Task: estimate the PBE result for the neutral silicon vacancy in ordered Ge0.5Si0.5O2 (P2/c, No. 13) (24-atom host supercell).
Answer: net spin magnetisation per cell 4 Bohr magnetons and maximum site-projected spin moment 0.456 Bohr magnetons

Task: estimate the r2SCAN result for Mn substituting for Fe in FeGa3 (P42/mnm) (25% Mn) (remark: doubtful).
Answer: theoretical E_gap (HOMO-LUMO) 0.000 eV

Q: What does PW91 give for Si substituting for Sb (next to 6 Se) in a sheet of Sb2Se2Te (under -1.6% of biaxial strain in its plane, 12.5% Si) (remark: doubtful)?
A: The work function φ is 4.79 eV.

Q: What does PBEsol give for a phosphorus-on-sulfur substitution (next to 3 W) in WVS2Se2 (P3m1, No. 156) (1-in-8 replacement)?
A: The density of states N(E) averaged over approximately EF ± 0.4 eV is 0.399 states/eV per atom, the spin polarization near EF is -13.14 %, the net spin magnetisation per cell is 2.878 Bohr magnetons and the maximum site-projected spin moment is 0.871 Bohr magnetons.

Task: estimate the HSE06 result for the (100) surface of tetragonal strontium titanium trioxide (I4/mcm, No. 140) (d_slab = 11.1 Å).
Answer: ionisation energy 7.19 eV
Experiment gives SrTiO3 (cubic perovskite, Pm-3m) an ionisation energy of 7.5 eV ((001) face, photoelectron spectroscopy).

Q: What does r2SCAN give for zirconium sulfocarbide MAX phase?
A: The density of states N(E) averaged over approximately EF ± 0.4 eV is 0.191 states/eV per atom.

Task: estimate the PET-OMat-S (machine-learned potential) result for a neutral C vacancy in TiVCN (R3m) (28-atom cell, from the pure elements).
Answer: defect formation enthalpy ΔHf 0.19 eV

Task: estimate the revPBE result for the (100) surface of PdAu (P4/nmm, No. 129) (d_slab = 7.2 Å) (remark: doubtful: it includes the strain energy of another functional's geometry).
Answer: surface energy σ 1.07 J m-2

Task: estimate the PET-OMat-S (machine-learned potential) result for the (110) surface of Mo2Co2Ni (I4/mmm) (3.7 Å film).
Answer: surface energy σ 2.43 J m-2

Q: What does PBEsol give for the (100) surface of ZrTi2N3 (C2/m, No. 12) (d_slab = 6.5 Å)?
A: The density of states N(E) averaged over approximately EF ± 0.2 eV is 0.412 states/eV per atom.

Q: What does r2SCAN+rVV10 give for Ti2NbVN4 (Pmmm) (remark: doubtful: it includes the strain energy of another functional's geometry)?
A: The heat of formation is -1.64 eV/atom.

Q: What does HSE06@PBE give for the (111) surface of antifluorite Mg2Ge (Fm-3m) (11.0 Å film)?
A: The theoretical band gap Eg is 0.96 eV.
In the lab, bulk Mg2Ge (Fm-3m) shows a band gap of 0.53 eV (300 K, indirect).

Task: estimate the r2SCAN result for LuFeGaO4 (Cm, No. 8) (remark: doubtful).
Answer: density of states N(E) averaged over approximately EF ± 0.4 eV 0.401 states/eV per atom and spin polarization near EF -94.60 %

Q: What does PET-OMat-S (machine-learned potential) give for ordered Sn0.2Si0.3Ge0.5 (Imm2, No. 44)?
A: The compression modulus is 58 GPa.

Task: estimate the PBEsol result for the (11-20) surface of ZrSiC2 (P3m1) (8.3 Å film).
Answer: surface energy σ 1.30 J m-2

Task: estimate the PBE result for a freestanding sheet of PtTe (R-3m, No. 166) (N = 2 layers).
Answer: density of states N(E) averaged over approximately EF ± 0.2 eV 0.468 states/eV per atom

Task: estimate the PBEsol result for the (110) surface of CoPtAuCu (Pmm2) (6.7 Å film).
Answer: work function φ 5.10 eV

Task: estimate the PBE result for the (110) surface of rock-salt NaCl (Fm-3m, No. 225) (d_slab = 10.1 Å).
Answer: ionisation energy 6.23 eV
Experiment gives NaCl (Fm-3m) an ionisation energy of 9 eV.

Q: What does PBE give for the (100) surface of SrCu2Sb2 (P4/nmm, No. 129) (d_slab = 11.5 Å)?
A: The work function φ is 3.90 eV.

Q: What does r2SCAN give for the (100) surface of Hf5ZrN6 (C2/m, No. 12) (d_slab = 13.5 Å)?
A: The average nearest-neighbor distance is 2.204 Å, the geometric slab thickness excluding atomic radii is 11.54 Å and the minimum interatomic distance is 2.105 Å.

Task: estimate the PBEsol result for MoO3 (molybdic anhydride) (Pm-3m, No. 221).
Answer: a 3.788 Å

Task: estimate the PET-OMat-S+D3(BJ) (machine-learned potential) result for the (100) surface of Ga3As2Sb (I-4m2) (8.4 Å film).
Answer: surface energy σ 0.72 J m-2

Q: What does LDA give for the (010) surface of RuIr5 (C2/m, No. 12) (d_slab = 16.2 Å)?
A: The average nearest-neighbor distance is 2.619 Å, the geometric slab thickness excluding atomic radii is 14.53 Å and the minimum interatomic distance is 2.566 Å.

Q: What does r2SCAN give for the neutral tin vacancy in ordered Sn0.25Si0.25Ge0.5 (P3m1, No. 156) (36-atom supercell, referenced to the pure elements) (remark: doubtful: it includes the strain energy of another functional's geometry)?
A: The defect formation enthalpy ΔHf is 3.03 eV.